First-principles data

| Compound | Symmetry | System | experiment | Functional | Remark | Result |
|---|---|---|---|---|---|---|
| orthorhombic Ga3AlP4 | I212121, no. 24 | substitutional germanium impurity at the aluminum site (GeAl), 1 in 4 | - | PBEsol | - | calculated width of the largest electronic gap close to EF 1.038 eV; calculated occupied-unoccupied gap 0.000 eV |
| 3R-CuInO2 | - | substitutional gallium impurity at the indium site (GaIn), 1 in 7 | - | rSCAN | - | calculated width of the largest electronic gap close to EF 0.728 eV; calculated occupied-unoccupied gap 0.728 eV |
| m-ZrO2 | - | substitutional gold impurity at the zirconium site (AuZr), 1 in 8 | undoped ZrO2 (monoclinic, P21/c): band gap = 5.83 eV (direct) | DD-RSH-CAM | - | calculated width of the largest electronic gap close to EF 3.413 eV; calculated occupied-unoccupied gap 3.413 eV; total magnetization of the cell 1 μB; largest atomic spin magnetic moment 0.493 μB |
| tetragonal Na2CrO4 | I-42m, no. 121 | neutral missing sodium atom (VNa), 28-atom cell | - | PBEsol | - | calculated width of the largest electronic gap close to EF 2.966 eV; calculated occupied-unoccupied gap 0.000 eV |
| tetragonal GaPSe4 | P-42c, no. 112 | substitutional tin impurity at the gallium site (SnGa), 1 in 4 | - | HSE06+D3(BJ) | - | calculated width of the largest electronic gap close to EF 0.842 eV; calculated occupied-unoccupied gap 0.486 eV; total magnetization of the cell 1 μB; largest atomic spin magnetic moment 0.153 μB |
| triclinic MgV4O10 | P-1, no. 2 | neutral missing vanadium atom (Va_V) (6-fold site), 30-atom cell | - | HSE06 | - | calculated width of the largest electronic gap close to EF 3.195 eV; calculated occupied-unoccupied gap 3.195 eV; total magnetization of the cell 1 μB; largest atomic spin magnetic moment 0.508 μB |
| CdI2 | - | neutral missing iodine atom (VI) in a sheet, 36-atom cell | - | LDA | - | calculated width of the largest electronic gap close to EF 2.302 eV; calculated occupied-unoccupied gap 0.000 eV |
| triclinic In2Se5 | P1, no. 1 | - | - | HSE06+D3(BJ) | - | calculated width of the largest electronic gap close to EF 1.921 eV; calculated occupied-unoccupied gap 1.921 eV |
| B8 BaO | - | substitutional lutetium impurity at the barium site (LuBa), 12.5% Lu | undoped BaO (rocksalt, Fm-3m): band gap = 4.0 eV | GAM | doubtful | calculated width of the largest electronic gap close to EF 2.259 eV |
| In3Al5PAs7 | Pm | neutral As vacancy (site 2 of 7), 32-atom cell | - | HSE06 | - | calculated width of the largest electronic gap close to EF 0.716 eV; calculated occupied-unoccupied gap 0.000 eV |
| MgAg2SiS4 | I-42m | neutral Ag-on-Mg antisite, 32-atom cell | - | HSE06 | - | calculated width of the largest electronic gap close to EF 2.340 eV; calculated occupied-unoccupied gap 0.000 eV |
| KZnP | P63/mmc | As substituting for P, 1 in 8 | - | r²SCAN | - | calculated width of the largest electronic gap close to EF 1.264 eV; calculated occupied-unoccupied gap 1.264 eV |
| tetragonal K2NaLiTe2 | P-4m2, no. 115 | - | - | evGW0@PBEsol | - | calculated width of the largest electronic gap close to EF 3.393 eV; calculated occupied-unoccupied gap 3.393 eV |
| orthorhombic NaNb3O8 | Pmmn, no. 59 | substitutional tantalum impurity at the niobium site (TaNb) (4-fold site), 1 in 12 | - | LDA | - | calculated width of the largest electronic gap close to EF 2.600 eV; calculated occupied-unoccupied gap 2.600 eV |
| trigonal InGa3Al4Se8 | P3m1, no. 156 | neutral gallium on the selenium site (GaSe) (site 5 of 8), 48-atom cell | - | LDA | doubtful: the moment doesn't fit the electron count, so bands are partly filled on this k-mesh | calculated width of the largest electronic gap close to EF 0.353 eV; calculated occupied-unoccupied gap 0.000 eV |
| InBr2 | Pnna | - | - | revPBE0 | - | calculated width of the largest electronic gap close to EF 3.896 eV; calculated occupied-unoccupied gap 3.896 eV |
| monoclinic In2Al5As7 | Cm, no. 8 | - | - | LDA | - | calculated width of the largest electronic gap close to EF 1.015 eV; calculated occupied-unoccupied gap 1.015 eV |
| rhombohedral ZrGe2N4 | R3m, no. 160 | substitutional tin impurity at the germanium site (SnGe) (3-fold site), 1 in 8 | - | HSE06 | - | calculated width of the largest electronic gap close to EF 2.102 eV; calculated occupied-unoccupied gap 2.102 eV |
| orthorhombic MgPd3O6 | Cmmm, no. 65 | substitutional sodium impurity at the magnesium site (NaMg), 1 in 4 | - | HSE06 | doubtful: a missing or small moment may come from starting with too little spin, or none | calculated width of the largest electronic gap close to EF 1.479 eV |
| rhombohedral CdCN2 | R-3m, no. 166 | substitutional lead impurity at the cadmium site (PbCd), 1 in 13 | - | HSE06 | - | calculated width of the largest electronic gap close to EF 3.772 eV; calculated occupied-unoccupied gap 3.772 eV |
| rhombohedral K2SrSnBr6 | R3, no. 146 | neutral missing bromine atom (VBr) (site 1 of 2), 30-atom cell | - | PBEsol | - | calculated width of the largest electronic gap close to EF 2.177 eV; calculated occupied-unoccupied gap 0.622 eV |
| monoclinic K2TeBr6 | P21/c, no. 14 | substitutional chlorine impurity at the bromine site (ClBr) (site 1 of 3), 4.17% Cl | undoped K2TeBr6 (P21/c): optical gap = 2.17 eV (optical) | r²SCAN | - | calculated width of the largest electronic gap close to EF 2.479 eV; calculated occupied-unoccupied gap 2.479 eV |
| monoclinic PbCd5S3Te3 | Cm, no. 8 | neutral sulfur on the tellurium site (STe) (next to 4 Cd), 36-atom cell | - | HSE06 | - | calculated width of the largest electronic gap close to EF 1.589 eV; calculated occupied-unoccupied gap 1.589 eV |
| monoclinic SiO2 | P21/c, no. 14 | - | SiO2 (α-quartz, P3121): band gap = 8.9 eV | LDA | - | calculated width of the largest electronic gap close to EF 5.969 eV; calculated occupied-unoccupied gap 5.969 eV |